Computed values

formula  symmetry  system  experimental value  functional  result
CuMg3Zn2  Amm2  in the AgMg3Zn2 lattice  -  vdW-DF3-opt2  N(E) within ~0.2 eV of EF 0.288 states/eV per atom
Sc2CuGa3  P3m1  -  -  GGA-PBEsol  N(E) within ~0.2 eV of EF 0.254 states/eV per atom; modulus of rigidity (Hill average) 68.29 GPa; Hill-averaged Young's modulus 165.5 GPa; elastic modulus C11 196.0 GPa; elastic modulus C12 73.34 GPa; elastic modulus C13 47.38 GPa
Hf2TaC2  R-3m  in the Hf2ZrC2 lattice  -  r²SCAN  N(E) within ~0.2 eV of EF 0.650 states/eV per atom; Drude plasma energy ħω_p averaged over directions 3.713 eV; ab-plane unscreened plasma frequency 3.725 eV; unscreened plasma frequency along c 3.689 eV; direction-averaged resistivity scaling figure of merit (ρ0λ) 12.83 10⁻¹⁶ Ω m²; (ρλ)_ab 11.86 10⁻¹⁶ Ω m²
MgZr2Zn  P4mm  -  -  GGA-PBEsol  N(E) within ~0.2 eV of EF 0.723 states/eV per atom; mean carrier speed at the Fermi energy 3.478 10⁵ m/s; modulus of rigidity (Hill average) 37.59 GPa; Hill-averaged Young's modulus 97.07 GPa; elastic modulus C11 119.2 GPa; elastic modulus C12 45.68 GPa
ScPtNi2  P4/mmm  10 GPa  -  SCAN  N(E) within ~0.2 eV of EF 0.525 states/eV per atom; mean carrier speed at the Fermi energy 3.197 10⁵ m/s; spin polarization ratio near the Fermi energy -66.96 %; maximum site-projected spin moment 0.408 μB
ZnCu2SnTe3Se  Cm  -  -  GGA-PBEsol  N(E) within ~0.2 eV of EF 0.091 states/eV per atom
ScPt2Zn  I4/mmm  -  -  DFT-LDA  N(E) within ~0.2 eV of EF 0.281 states/eV per atom; mean carrier speed at the Fermi energy 7.518 10⁵ m/s
Sr2AgZn  Amm2  -  -  r²SCAN+D3(BJ)  N(E) within ~0.2 eV of EF 0.664 states/eV per atom; mean carrier speed at the Fermi energy 4.357 10⁵ m/s
V2GaN  R-3m  -  -  GGA-PBEsol  N(E) within ~0.2 eV of EF 0.957 states/eV per atom; mean carrier speed at the Fermi energy 3.109 10⁵ m/s; Drude plasma energy ħω_p averaged over directions 5.125 eV; ab-plane unscreened plasma frequency 5.032 eV; unscreened plasma frequency along c 5.308 eV; direction-averaged resistivity scaling figure of merit (ρ0λ) 7.229 10⁻¹⁶ Ω m²
CoNiAgIr  Pmm2  -  -  GGA-PBEsol  N(E) within ~0.2 eV of EF 1.388 states/eV per atom; mean carrier speed at the Fermi energy 2.151 10⁵ m/s; spin polarization ratio near the Fermi energy -38.08 %; modulus of rigidity (Hill average) 73.41 GPa; Hill-averaged Young's modulus 195.5 GPa; maximum site-projected spin moment 1.656 μB
rock salt hafnium nitride  Fm-3m  under +3.6% shear between [110] and [001]  HfN (Fm-3m): plasma energy 8.01 eV (film, 295 K, Drude-Lorentz fit to published optical spectra)  r²SCAN  N(E) within ~0.2 eV of EF 0.291 states/eV per atom; mean carrier speed at the Fermi energy 11.10 10⁵ m/s; Drude plasma energy ħω_p averaged over directions 9.240 eV; direction-averaged resistivity scaling figure of merit (ρ0λ) 6.743 10⁻¹⁶ Ω m²; energy relative to the unstrained structure 5.483 meV per atom; shear stress 4.266 GPa
CaYAg2Ge2  P-3m1  -  -  GGA-PBEsol  N(E) within ~0.2 eV of EF 0.432 states/eV per atom; modulus of rigidity (Hill average) 41.30 GPa; Hill-averaged Young's modulus 102.7 GPa; elastic modulus C11 157.8 GPa; elastic modulus C12 50.32 GPa; elastic modulus C13 39.72 GPa
HfZr2TiN4  Pmmm  -  -  BEEF-vdW  N(E) within ~0.2 eV of EF 0.374 states/eV per atom
SrPdRuGe2  I-4m2  -  -  DFT-LDA  N(E) within ~0.2 eV of EF 0.354 states/eV per atom
chi-WCo3  -  ε_[0001] = -1%, uniaxial  -  DFT-LDA  N(E) within ~0.2 eV of EF 0.992 states/eV per atom; spin polarization ratio near the Fermi energy -0.76 %; maximum site-projected spin moment 0.138 μB
WPtCd  P4/nmm  -  -  GGA-PBEsol  N(E) within ~0.2 eV of EF 0.437 states/eV per atom
C11b molybdenum digermanide  -  -  -  r²SCAN  N(E) within ~0.2 eV of EF 0.156 states/eV per atom; mean carrier speed at the Fermi energy 4.218 10⁵ m/s; Drude plasma energy ħω_p averaged over directions 2.165 eV; ab-plane unscreened plasma frequency 1.995 eV; unscreened plasma frequency along c 2.469 eV; direction-averaged resistivity scaling figure of merit (ρ0λ) 57.49 10⁻¹⁶ Ω m²
La2CuGe  Fm-3m  -  -  r²SCAN  N(E) within ~0.2 eV of EF 0.888 states/eV per atom; mean carrier speed at the Fermi energy 2.713 10⁵ m/s; Drude plasma energy ħω_p averaged over directions 3.199 eV; direction-averaged resistivity scaling figure of merit (ρ0λ) 19.24 10⁻¹⁶ Ω m²
LaSc2Cu  P4mm  -  -  r²SCAN  N(E) within ~0.2 eV of EF 1.602 states/eV per atom; mean carrier speed at the Fermi energy 1.865 10⁵ m/s
Hf3PdAg2  P4/mmm  -  -  DFT-LDA  N(E) within ~0.2 eV of EF 1.123 states/eV per atom
TaPdAl  I4mm  -  -  rev-vdW-DF2  N(E) within ~0.2 eV of EF 0.344 states/eV per atom; mean carrier speed at the Fermi energy 4.708 10⁵ m/s
SnGe6C  P3m1  -  -  HSE  N(E) within ~0.2 eV of EF 0.105 states/eV per atom
ScV2N3  Immm  -  -  DFT-LDA  N(E) within ~0.2 eV of EF 0.624 states/eV per atom
HfTaV  Imma  -  -  HSE  N(E) within ~0.2 eV of EF 1.548 states/eV per atom
Ge3C  R-3m  -  -  r²SCAN  N(E) within ~0.2 eV of EF 0.056 states/eV per atom; modulus of rigidity (Hill average) 65.02 GPa; Hill-averaged Young's modulus 159.6 GPa; elastic modulus C11 174.5 GPa; elastic modulus C12 58.80 GPa; elastic modulus C13 42.97 GPa
Au5Sn  R32  +1.5% uniaxial strain along [0001]  -  HISS  N(E) within ~0.2 eV of EF 0.190 states/eV per atom
TiPdGeSi  Pmn21  -  -  HSE12  N(E) within ~0.2 eV of EF 0.312 states/eV per atom
Cu3AsS4  P-43m  -  -  r²SCAN  N(E) within ~0.2 eV of EF 0.277 states/eV per atom
LaZrNi4Ga2  P-6m2  -  -  r²SCAN  N(E) within ~0.2 eV of EF 0.708 states/eV per atom
Heusler MnCo2Si  Fm-3m  +4.5% biaxial (110) strain at constant perpendicular cell length  unstrained MnCo2Si (Heusler, Fm-3m): ordered moment 3.57 μB (for Mn)  WC  N(E) within ~0.2 eV of EF 0.342 states/eV per atom; mean carrier speed at the Fermi energy 4.697 10⁵ m/s; spin polarization ratio near the Fermi energy 98.28 %; maximum site-projected spin moment 2.977 μB
CdPdAu6  I4/mmm  6 GPa  -  rVV10  N(E) within ~0.2 eV of EF 0.315 states/eV per atom
Co2CuAl  Fm-3m  -  -  HSE  N(E) within ~0.2 eV of EF 0.300 states/eV per atom; spin polarization ratio near the Fermi energy -21.29 %; maximum site-projected spin moment 1.882 μB